First-principles data

* GaScO3 (space group R-3c): GGA-PBEsol second-order elastic constant C13 93.86 GPa, second-order elastic constant C33 179.4 GPa, second-order elastic constant C44 66.51 GPa, VRH Poisson's ratio 0.304, isotropic aggregate V_P 7.296 km s⁻¹, v_t (polycrystal) 3.872 km s⁻¹
* In2GaAlO6 (space group R3), +2.4% uniaxial strain along [1-100]: GGA-PBE energy relative to the unstrained structure 4.280 meV/atom, axial stress under uniaxial loading (tensile positive) 5.268 GPa
* GeSi13 (space group Cm): GGA-PBE (remark: doubtful: it includes the strain energy of another functional's geometry) formation energy from the elements 0.0 eV atom⁻¹
* W2MoO9 (space group Cmmm), +0.75% [001] uniaxial strain: GGA-PBEsol distance from O to its farthest first-shell neighbor 1.916 angstrom, mean transverse normal strain -0.050 %
* Pt4Tl2Bi3Br3, freestanding sheet, keeping the Pt4Tl2Bi3I3 lattice: r2SCAN meta-GGA (remark: doubtful) E_vac − E_CBM 3.8 eV
* AuCu3-type LaPd3, (001) plane strained biaxially by -3%: GGA-PBEsol atomic volume 17 Å3/atom; vs expt.: unstrained LaPd3 (Pm-3m): volume 18.89 Å³/atom (diffraction)
* WZrS4 (space group I-4): MACE-MPA-0 (machine-learned potential) second-order elastic constant C44 2.90 GPa, VRH Poisson's ratio 0.413, isotropic aggregate V_P 2.481 km s⁻¹, v_t (polycrystal) 0.957 km s⁻¹, elastic-constant Debye temperature T_D 108.1 K
* NiPS3 (space group C2/m), +0.75% biaxial strain in the (001) plane: DFT-LDA calculated minimum vertical band gap 0.624 eV; vs expt.: NiPS3 (C2/m): optical gap 1.8 eV (roughly, the onset of absorption above weak d–d peaks, between 10 and 400 K, by spectroscopic ellipsometry, on a single crystal)
* argutite (germanium(IV) oxide), [110]–[001] shear strain: +3.38%: PET-OMat-S (machine-learned potential) (remark: without LO-TO splitting) highest optical phonon frequency at Γ 782 1/cm; vs expt.: unstrained GeO2 (rutile, P42/mnm): highest zone-centre phonon 870 cm⁻¹ (B2g Raman)
* LaSc (space group P4/mmm): PET-OMat-S (machine-learned potential) (remark: without LO-TO splitting) highest optical phonon frequency at Γ 154 1/cm
* In4PO4I (space group C2/m), +1% [100] uniaxial strain: r2SCAN meta-GGA distance from P to its farthest first-shell neighbor 2.646 angstrom, mean transverse normal strain -0.322 %
* cubic perovskite barium ruthenium trioxide (space group Pm-3m), keeping the BaFeO3 lattice: GGA-PBEsol spin polarization ratio near the Fermi energy 1.75 %
* Co3NiSi4 (space group R3), (0001) plane strained biaxially by +1.5%: r2SCAN meta-GGA mean density of states in a window of roughly ±0.2 eV centred on E_F 0.389 states/eV per atom
* Mo (molybdenum): EAM (force field) bulk elastic modulus 261 GPa; vs expt.: bulk modulus 261.2 GPa (bcc, polycrystal, 298 K)
* GeSi2O6 (space group C2), under uniaxial strain of +3% in the [100] direction, other dimensions fixed: GGA-PBE (remark: without LO-TO splitting) highest optical phonon frequency at Γ 1088 1/cm
* MgCdTe2 (space group R3m): HSE06@PBE calculated electronic band gap 2.1 eV
* LiSbMn2O6 (space group P4mm): PBE+U maximum site-projected spin moment 3.190 Bohr magnetons
* LiAgTa2O6 (space group R3), (0001) plane strained biaxially by -1%: MACE-MPA-0 (machine-learned potential) atomic volume 12 Å3/atom
* TaNbN (space group Cm), (001) plane strained biaxially by +4.5%: GGA-PBEsol distance from Nb to its farthest first-shell neighbor 2.196 angstrom, strain perpendicular to the (001) plane -3.524 %
* WMoSe4, freestanding sheet, +2.25% in-plane uniaxial strain perpendicular to the shortest lattice vector: GGA-PBE lowest optical-branch frequency at the BZ center (negative for an imaginary mode) 96.34 1/cm
* Al4P2AsSb (space group P-42m), -3.6% [110] uniaxial strain: MACE-MPA-0 (machine-learned potential) atomic volume 23 Å3/atom
* SiBC (space group P-6m2): GGA-PBE formation energy from the elements 0.5 eV atom⁻¹
* Y2Zr2O7 (space group Fd-3m), -2.4% biaxial strain in the (001) plane, other dimensions held: r2SCAN+rVV10 (remark: doubtful) harmonic mean of the directional hole effective masses 0.846 m₀
* Ge5Se2Te3 (space group R-3m), at 1.5 GPa: r2SCAN meta-GGA (remark: doubtful: the gap is so narrow that the bands may be crossed or inverted) calculated minimum vertical band gap 0.104 eV
* TiNbS4 (space group P21/c): PET-OMat-S (machine-learned potential) elastic-constant Debye temperature T_D 434.3 K
* Si9Ge3N16 (space group P1), (100) plane strained biaxially by -1%: GGA-PBE atomic volume 11 Å3/atom
* Ag9Pd5 (space group P3m1): PET-OMAD-S (machine-learned potential) bulk elastic modulus 135 GPa
* Cd4HgSe5 (space group Cm): GGA-PBEsol formation energy from the elements -0.5 eV atom⁻¹
* FeB-type hafnium monosilicide, (100) plane strained biaxially by -1.2%: GGA-PBEsol distance from Si to its farthest first-shell neighbor 2.877 angstrom, strain perpendicular to the (100) plane 1.044 %
* NaLiBi2O6 (space group R3), on the lattice of NaLiNb2O6: GGA-PBE (remark: without LO-TO splitting) highest optical phonon frequency at Γ 661 1/cm
* NaCuRe2O8 (space group I-4): GGA-PBEsol lowest optical-branch frequency at the BZ center (negative for an imaginary mode) -38.29 1/cm
* Pd2Ni2GeSi3 (space group Pm), (010) plane strained biaxially by -2.4%: GGA-PBE calculated electronic band gap 0.0 eV